Simulation summary

r2SCAN+rVV10 run on Rb2PdCr2Te2Se2 (Fmm2, orthorhombic) finished: largest atomic magnetic moment = 3.37 Bohr magnetons, μ_0M = 0.00 T, energetic preference for ferromagnetism over the lowest-lying alternative ordering = -76 meV per magnetic atom
r²SCAN run on Ca4SiO2 (P4/nmm, tetragonal) finished: calculated density = 2.74 g/cm³, energy relative to competing phases = 70 meV per atom, cohesive energy = 4.69 eV/atom
derived from VASP (r2SCAN) and from the RPA on formation and cohesion (on r2SCAN's orbitals) run on HfPt6In (Fm-3m, cubic) finished: shift in formation energy E_f on going from DFT to RPA = 0.01 eV/atom
r²SCAN run on SrGe2O4 (P-1, triclinic) finished: mean atomic volume = 15 Å³ per atom
r2SCAN+U run on Cu7Co17O32 (P-4m2, tetragonal) finished: modulus of rigidity = 89 GPa, Young modulus = 233 GPa
r2SCAN+rVV10 run on TiTaBi2 (Cm, monoclinic) finished: mean atomic volume = 22 Å³ per atom
PBEsol run on (2 1 1) V6InSn surface (Pm-3, cubic) finished: work function Φ = 4.2 eV
HSE06 run on TlBaF5 (Pnma) finished: calculated direct band gap = 4.63 eV
r2SCAN+rVV10 run on MgZr2SnO6 (P-1) finished: calculated density = 5.53 g/cm³, energy relative to competing phases = 68 meV per atom, cohesive energy = 6.55 eV/atom
r²SCAN run on Sc2O3 (scandium oxide) (Cm, monoclinic) finished: mean atomic volume = 13 Å³ per atom; vs experiment: Sc2O3 (Ia-3): volume 11.96 Å³/atom (diffraction)
r2SCAN+U run on LiFeAsO4 (I-4) finished: heat of formation = -1.7 eV/atom
r2SCAN+U run on Sr2CoPdO4 (P2/m, monoclinic) finished: mean atomic volume = 14 Å³ per atom
r²SCAN run on 3C-SiC (F-43m) finished: modulus of rigidity = 203 GPa, Young modulus = 470 GPa; vs experiment: shear modulus 168.3 GPa (β, cubic), Young's modulus 480 GPa (β (3C), single crystal, whiskers, along whisker axis)
r²SCAN run on (10-17) HfCo3 surface (R-3m, rhombohedral) finished: γ_surf = 2.5 J m-2
DD-r2SCANH with spin-orbit coupling run on Bi2O3 (bismuth oxide) (I-43d, cubic) finished: calculated E_g = 4.6 eV; vs experiment: Bi2O3 (α, monoclinic, P21/c): band gap 2.8 eV
r²SCAN run on HfMn3Co4 (Im-3m, cubic) finished: mean atomic volume = 13 Å³ per atom